First-principles data

| Crystal | Space group | System | Theory | Mean atomic volume [Å3/atom] | observed |
|---|---|---|---|---|---|
| SiO2 | P1 | - | PBEsol | 17.2 | volume = 14.74 Å³/atom (diffraction) |
| Mn2AlB2 MAB phase | Cmmm | - | r2SCAN | 8.9 | volume = 9.35 Å³/atom (diffraction) |
| Si₅C₃ | No. 160 | under uniaxial strain of -2% in the [0001] direction | r2SCAN | 12.3 | - |
| ordered Sn₀.₅Ge₃.₅C | No. 119 | under biaxial strain of -1% in the (100) plane | r2SCAN | 18.9 | - |
| Ta₂WSnSe₈ | No. 156 | - | LDA | 21.2 | - |
| Hg₄Zn₂S₃Se₃ | No. 156 | under biaxial strain of -1.5% in the (0001) plane | LDA | 24.0 | - |
| Al₂S₂Te | No. 109 | - | PBEsol | 24.9 | - |
| CaCoCu₂ | No. 160 | - | PET-OMat-S (machine-learned potential) | 17.8 | - |
| In₄NSbPAs | No. 8 | under uniaxial strain of +1.5% in the [010] direction | SOGGA | 24.8 | - |
| Li₂PbGeSe₄ | No. 121 | - | r2SCAN | 24.0 | - |
| GeSb2Se2Te2 | R-3m | +1% biaxial strain in the (10-10) plane | HSE06 | 27.3 | - |
| Nb₂Co | No. 140 | - | PBEsol | 15.1 | - |
| Ti₂TaAl₃ | No. 10 | - | MACE-MPA-0 (machine-learned potential) | 16.2 | - |
| ScInGaAl3P6 | P3 | - | PBEsol | 22.0 | - |
| Ca₄NSbTe | No. 63 | - | r2SCAN | 26.1 | - |
| tetragonal YC₂ | No. 139 | - | LDA | 13.2 | volume = 13.95 Å³/atom (diffraction) |